AgCuInGaTe4 (I-4) by r²SCAN (remark: without LO-TO splitting) → maximum zone-center phonon frequency (no LO-TO splitting) 199 cm⁻¹
TiSe2 (titanium selenide) (P4_2/mnm, #136) by PBEsol (remark: without LO-TO splitting) → maximum zone-center phonon frequency (no LO-TO splitting) 321 cm⁻¹
Ba1 Cd1 Mo1 O6 Sr1 (F-43m, #216) by EV93 → conduction-band effective mass 2.13 m₀
NiPdAu2Sn8 intermetallic (I4/mmm, #139) by HSE06 → heat of formation -0.17 eV atom⁻¹
HIrSSe (R3m) by HSE06 → average volume per atom 18.6 Å3/atom
BaSrLi intermetallic (I4mm, #107) by PBEsol (remark: doubtful) → Fermi velocity averaged over the Fermi surface 2.570 10⁵ m/s
Al1 B2 Ga1 Sb4 (Cm, #8) by PBEsol → heat of formation 0.24 eV atom⁻¹
InHBrI (R3m) by r²SCAN+D3(BJ) (remark: doubtful: it relaxed to a cell whose proportions differ from the given one's by over 8%) → average volume per atom 23.2 Å3/atom
WCu2Ni (P4/mmm), on the lattice of WRu2Ni by r²SCAN+rVV10 → N(E) within ~0.2 eV of EF 0.662 states/eV per atom, Fermi velocity averaged over the Fermi surface 3.074 10⁵ m/s, spin polarisation near the Fermi level -44.38 %, largest local magnetic moment (spin contribution) 1.115 Bohr magnetons
H3 I1 Si1 (Pmn2_1, #31), 1.5 GPa by rVV10 → lowest optical-branch frequency at the BZ center (negative for an imaginary mode) 47.03 cm⁻¹
Ba2Al4Si3Ge (P-4m2) by r²SCAN → average volume per atom 22.2 Å3/atom
MoPt2Cu intermetallic (Pmmm, #47) by HSE06 (remark: without LO-TO splitting) → maximum zone-center phonon frequency (no LO-TO splitting) 223 cm⁻¹
Mg4PdAg2 intermetallic (R-3m, #166) by r²SCAN → heat of formation -0.30 eV atom⁻¹
Be1 S3 Se1 Zn3 (R3m, #160) by SevenNet-l3i5 (machine-learned potential) (remark: without LO-TO splitting) → maximum zone-center phonon frequency (no LO-TO splitting) 563 cm⁻¹
RbBeCl3 (rubidium beryllium chloride) (Cmc2_1, #36), +2.4% uniaxial strain parallel to [001] by r²SCAN (remark: without LO-TO splitting) → maximum zone-center phonon frequency (no LO-TO splitting) 632 cm⁻¹
GaIn3P4 (Pmn21) by r²SCAN → lowest optical-branch frequency at the BZ center (negative for an imaginary mode) 55.64 cm⁻¹
cubic diamond (C) by MS0 → average volume per atom 5.6 Å3/atom; vs observed: volume = 5.67 Å³/atom (293 K, diffraction)
ordered In0.5Ga0.5Te (P3m1, #156), (0001) biaxial strain, ε = -1.2% by r²SCAN+D3(BJ) → average volume per atom 32.6 Å3/atom
ordered Si2.5Ge1.5C (R3m, #160), 8 GPa by LDA → average volume per atom 15.1 Å3/atom
Ba1 Bi1 Ca1 Si1 (Pmmm, #47) by r²SCAN → average volume per atom 31.3 Å3/atom
2H-WSe2 (P63/mmc), -1% uniaxial strain along [0001] by LDA → strain energy 0.411 meV atom⁻¹, stress along the uniaxial loading direction (positive for tension) -0.576 GPa
NbOsSb (niobium osmium antimonide) (F-43m, #216) by HSE06 → bulk modulus 209 GPa
Mg6HfZr2In3 intermetallic (C2/m, #12) by PBEsol → average volume per atom 20.8 Å3/atom
Nb2TiSiC4 (P3m1), +0.8% uniaxial strain along [11-20] by HSE06 → average volume per atom 12.8 Å3/atom
HgTa2O6 (mercury tantalum oxide) (Imm2, #44) by HSE06 → calculated smallest valence-to-conduction band gap at the same k-point 3.287 eV, hole eff. mass (directional harmonic avg.) 2.140 m₀
As1 In3 P2 (Cm, #8) by rVV10 (remark: doubtful: the gap is so narrow that the bands may be crossed or inverted) → calculated band gap 0.02 eV
pyrite-type SiO2 by r²SCAN+D4 → average volume per atom 7.3 Å3/atom; vs observed: SiO2 (P3121): volume = 12.62 Å³/atom (diffraction)
Zr3InN (zirconium indium nitride) (Pmmm, #47) by PBEsol → average volume per atom 18.2 Å3/atom
B2 Ba2 Ca1 Se6 (C2/m, #12) by PBEsol (remark: doubtful) → hole eff. mass (directional harmonic avg.) 0.538 m₀
hexagonal diamond Si (P63/mmc), +2% biaxial strain in the (11-20) plane, other dimensions held by PET-OMAD-S (machine-learned potential) → strain energy 10.30 meV atom⁻¹, half-trace of the in-plane stress tensor (compression negative) 3.992 GPa
Al1 C1 O1 Sc1 (P6_3mc, #186) by r²SCAN → lowest optical-branch frequency at the BZ center (negative for an imaginary mode) 129.6 cm⁻¹, lattice thermal conductivity at 300 K, averaged over x, y and z 28.21 W m⁻¹ K⁻¹, 300 K lattice thermal conductivity (LTC) transverse to the c axis 29.95 W m⁻¹ K⁻¹, c-axis phonon thermal conductivity κph at T = 300 K 24.73 W m⁻¹ K⁻¹, Tr(κL)/3 at 300 K with zero isotopic mass variance 28.23 W m⁻¹ K⁻¹
SrAu2Cd intermetallic (R-3m, #166), with the lattice vectors of SrAu2In by r²SCAN → N(E) within ~0.2 eV of EF 0.381 states/eV per atom, Fermi velocity averaged over the Fermi surface 8.770 10⁵ m/s, direction-averaged Drude plasma frequency 5.887 eV, in-plane Drude plasma frequency 6.727 eV, direction-averaged resistivity scaling figure of merit (ρ0λ) 14.56 10⁻¹⁶ Ω m², in-plane ρ0 × λ (⊥ c) 11.57 10⁻¹⁶ Ω m²